With DSH, we obtain for In3Ga3Al2N8 (space group C222) a computed largest energy gap near the Fermi level of 2.630 eV and a computed energy gap between occupied and unoccupied states of 2.630 eV.
With DD-r2SCANH, we obtain for Co substituting for Pt in TiMnPtAl (space group F-43m) (1 in 8) a computed largest energy gap near the Fermi level of 0.238 eV, a computed energy gap between occupied and unoccupied states of 0.238 eV, a net spin magnetic moment per cell of 5 μ_B and a maximum local spin moment of 4.145 μ_B.
With r2SCANh, we obtain for F_O (2-fold site) in LiNbO3 (space group Pm) (1 in 18) a computed largest energy gap near the Fermi level of 2.998 eV and a computed energy gap between occupied and unoccupied states of 0.000 eV. In the lab, undoped LiNbO3 (R3c) shows a band gap of 4.0 eV (approximate).
Calculations on Ca_Lu in scheelite-type LuVO4 (space group I41/a) (1 in 4) with r2SCAN+rVV10 yield a computed largest energy gap near the Fermi level of 2.904 eV and a computed energy gap between occupied and unoccupied states of 0.000 eV. In the lab, undoped LuVO4 (I41/amd) shows a band gap of 3.76 eV (optical absorption).